Calculated properties

According to DFT-r2SCAN, CaNiGe$_2$O$_6$ in #15 has a formation energy per atom of -2.06 eV/atom.
At the DFT-r2SCAN level, Mg3ZrO5 in C2/m shows a formation energy per atom of -3.18 eV/atom.
According to DFT-r2SCAN, Ge3WN4 in P-1 has a formation energy per atom of -0.23 eV/atom.
According to DFT-r2SCAN, Na2VMnH6 in Fm-3m has a formation energy per atom of -0.21 eV/atom.
According to r2SCAN+U, Li$_2$CoO$_2$ in #164 has a formation energy per atom of -1.72 eV/atom.
According to r2SCAN+rVV10, CoGa2Se3 in P21/m has a formation energy per atom of -0.44 eV/atom.
According to r2SCAN+U, γ-Fe$_2$SiO$_4$ has a formation energy per atom of -2.19 eV/atom. Experiment gives Fe2SiO4 (Fd-3m) a formation enthalpy of -350 kcal/mol, or -2.17 eV/atom (spinel, 298 K).
At the DFT-r2SCAN level, Y$_2$Th$_2$Cr$_8$Al$_5$GeC$_6$ in #38 shows a formation energy per atom of -0.32 eV/atom.
According to r2SCAN+rVV10, Pd3Hg4 in P4/mmm has a formation energy per atom of -0.19 eV/atom.
At the DFT-r2SCAN level, Be$_4$BP in #62 shows a formation energy per atom of -0.08 eV/atom.
At the DFT-r2SCAN level, NaRaP in #189 shows a formation energy per atom of -0.87 eV/atom.
According to DFT-r2SCAN, NaFe$_4$N$_4$ in #164 has a formation energy per atom of -0.15 eV/atom.
At the DFT-r2SCAN level, AuAlWO$_6$ in #13 shows a formation energy per atom of -1.92 eV/atom.
At the DFT-r2SCAN level, PmMn$_2$Ge$_2$ in #139 shows a formation energy per atom of -0.62 eV/atom.
At the r2SCAN+rVV10 level, InGaGe$_2$Te in #74 shows a formation energy per atom of -0.12 eV/atom.
At the DFT-r2SCAN level, Ca$_2$RuIn in #156 shows a formation energy per atom of -0.26 eV/atom.
According to DFT-r2SCAN, CaAl$_5$P$_3$ in #160 has a formation energy per atom of -0.51 eV/atom.
According to r2SCAN+U, PbFe$_4$V$_2$O$_{12}$ in #160 has a formation energy per atom of -1.88 eV/atom.
At the DFT-r2SCAN level, Ru$_2$O$_5$ in #65 shows a formation energy per atom of -0.92 eV/atom.
According to r2SCAN+rVV10, K$_2$Ag$_4$S$_3$ in #12 has a formation energy per atom of -0.60 eV/atom.
According to r2SCAN+rVV10, MgSb$_5$ in #193 has a formation energy per atom of 0.01 eV/atom.
According to r2SCAN+rVV10, Pd2Ir2S5 in Pc has a formation energy per atom of -0.43 eV/atom.
At the DFT-r2SCAN level, AlCr$_2$TiN$_4$ in #156 shows a formation energy per atom of -1.21 eV/atom.
At the DFT-r2SCAN level, Ti$_5$Ga$_3$O in #193 shows a formation energy per atom of -1.07 eV/atom.
At the DFT-r2SCAN level, V3W5Cu2 in R-3m shows a formation energy per atom of 0.15 eV/atom.
At the r2SCAN+U level, VB$_2$O$_4$ in #14 shows a formation energy per atom of -2.49 eV/atom.
According to DFT-r2SCAN, Mn$_5$Si$_3$B in #193 has a formation energy per atom of -0.35 eV/atom.
At the DFT-HSE06 level, CaB$_4$O$_7$ in #92 shows a formation energy per atom of -2.69 eV/atom. Measurements on CaB4O7 (P21/c) find a formation enthalpy of -798.8 kcal/mol (single crystal, 298 K).
At the r2SCAN+U level, Y$_2$Mn$_2$O$_5$ in #55 shows a formation energy per atom of -2.98 eV/atom.
At the DFT-r2SCAN level, GaN in #55 shows a formation energy per atom of -0.62 eV/atom. Experiment gives GaN (P63mc) a formation enthalpy of -160 kJ/mol (298 K, thermochemical tables).
According to DFT-r2SCAN, Ti$_2$GeWN$_6$ in #11 has a formation energy per atom of -0.97 eV/atom.
According to DFT-r2SCAN, ZrNiCu$_2$ in #59 has a formation energy per atom of -0.23 eV/atom.